DFT results

DFT (LDA) predicts that Al3InN4 in Pm-3m has a lattice constant a of 4.224 angstrom, a mass density of 5.548 g/cm^3, an avg. NN distance r_NN of 2.112 angstrom, a shortest Al–neighbor distance in the first coordination shell of 2.112 angstrom and a longest Al–X distance (X = first-shell neighbor) of 2.112 angstrom.

Experimentally, MoP (P-6m2) has a volume of 14.35 Å³/atom (diffraction). SevenNet-l3i5 (machine-learned potential) predicts that WC-type MoP has a volume of 14.6 Å^3/atom.

SevenNet-l3i5 (machine-learned potential) predicts that Pb3SnTi2O9 in Pmm2 has a volume of 14.7 Å^3/atom.

DFT-HSE06 gives Na2NiO2 in P-3m1 a total magnetic moment per atom of 0.29 μB per atom.

SevenNet-0 (machine-learned potential) predicts that In2GaAlO6 in R3 (+2.4% biaxial strain in the (0001) plane, other dimensions held) has an energy relative to the unstrained structure of 16.76 meV/atom and a mean in-plane stress σ_∥ (positive = tensile) of 9.473 GPa.

When Nb3Ir (Pm-3n) is measured, the volume is 16.89 Å³/atom (diffraction). DFT-r2SCAN gives A15 Nb3Ir a volume of 17.1 Å^3/atom.

DFT-PBEsol predicts that O3-NaTiO2 (on the lattice of CuTiO2) has a near-Fermi-level density of states (DOS, window half-width ≈ 0.2 eV) of 0.664 states/eV per atom and a mean magnitude of the group velocity on the Fermi surface of 2.292 10⁵ m/s.

rev-vdW-DF2 predicts that HgSnS2 in R3m (remark: doubtful) has a m_e* of 0.83 m_e.